Calculated properties

Experimentally, MgN2Si (Pna21) has a smallest direct gap of 6.35 eV (film, optical transmittance). r²SCAN gives MgN2Si (P3m1) a calculated direct band gap of 1.935 eV.
PET-MAD-S 1.6 (machine-learned potential) gives an Al-on-Sn substitution (Al_Sn) (next to 3 Ge and 1 Sn) in Ge2SiSn3 (P3m1) (1 in 12) an energy of substitution of -0.11 eV.